First-principles data

Calculations on CaYGa3 (space group Cmcm, No. 63) with DFT-r2SCAN yield a volume of 23.3 Å³/atom.

Calculations on CaMg3Cu8 (space group R3m, No. 160) with DFT-r2SCAN yield a mean Bader charge (Ca) of 1.29 e, a mean Bader charge (Mg) of 1.53 e and a mean Bader charge (Cu) of -0.73 e.

With DFT-r2SCAN, we obtain for V2Se (space group C2/m) an electrons per atom (filled shells, V 3d) of 4.0, a band centre from the Fermi level (filled shells, V 3d) of -1.63 eV, an electrons per atom (filled shells, Se 4p) of 4.5 and a band centre from the Fermi level (filled shells, Se 4p) of -4.82 eV.

Calculations on KNbS4 (space group C2/c, No. 15) with r2SCAN+rVV10 yield an elastic constant (C11) of 40.7 GPa, an elastic constant (C12) of 7.4 GPa, an elastic constant (C13) of 10.4 GPa, an elastic constant (C22) of 12.3 GPa, an elastic constant (C23) of 10.2 GPa and an elastic constant (C33) of 65.2 GPa.

With DFT-HSE06, we obtain for Rb2TeI6 (space group Fm-3m) a computed least direct gap of 2.10 eV, a computed band gap with spin-orbit coupling of 1.49 eV and a computed least direct gap with spin-orbit coupling of 1.81 eV. In experiments on Rb2TeI6 (P4/mnc), the optical gap is 1.43 eV (optical).

Calculations on ordered Cs0.6Na0.4I0.6Cl0.4 (space group I4/mmm, No. 139) with r2SCAN+rVV10 shifted to the HSE06 gap yield a refractive index at long wavelengths of 1.69, an electronic permittivity of 2.84, a refractive index at 589 nm of 1.72, a birefringence at long wavelengths of 0.005, a birefringence at 589 nm of 0.005 and a Abbe number of 30.

With r2SCAN+rVV10, we obtain for Cs2EuSnCl6 (space group Fm-3m, No. 225) a field gradient Vzz (Cs) of 0.00 ×10²¹ V/m², a field gradient Vzz (Eu) of 0.00 ×10²¹ V/m², a field gradient Vzz (Sn) of 0.00 ×10²¹ V/m², a field gradient Vzz (Cl) of 4.93 ×10²¹ V/m², a field gradient's asymmetry (Cl) of 0.00 and a quadrupole coupling size (Cl) of 9.75 MHz.

Calculations on Mn2NiRhN (space group P4/mmm) with DFT-r2SCAN yield a magnetic moment of 0.00 μB/atom.

Calculations on Ba2Pd4Ge3Bi (space group P-4m2, No. 115) with DFT-r2SCAN yield a mean Bader basin volume (Ba) of 24.9 Å³, a mean Bader basin volume (Pd) of 22.0 Å³, a mean Bader basin volume (Ge) of 20.1 Å³ and a mean Bader basin volume (Bi) of 25.8 Å³.

With DFT-r2SCAN, we obtain for LiLaZr2N4 (space group Cmcm, No. 63) an electrons per atom (filled shells, N 2p) of 4.2 and a band centre from the valence band top (filled shells, N 2p) of -2.19 eV.

Calculations on Tl2CaThSe4 (space group P2/m, No. 10) with r2SCAN+rVV10 shifted to the HSE06 gap yield a computed onset above band gap of 1.01 eV, an onset of direct absorption at 10 per μm of 3.38 eV, a direct absorption at 589 nm of 0.036 per μm and an efficiency of an ideal solar cell 0.5 μm thick by direct absorption of 5.0 %.

Calculations on TlAg2CuF8 (space group I-4, No. 82) with DFT-r2SCAN yield an energy above hull of 72 meV/atom, a cohesive energy of 3.16 eV/atom, a density of 6.64 g/cm³ and a formation energy with spin-orbit coupling of -1.585 eV/atom.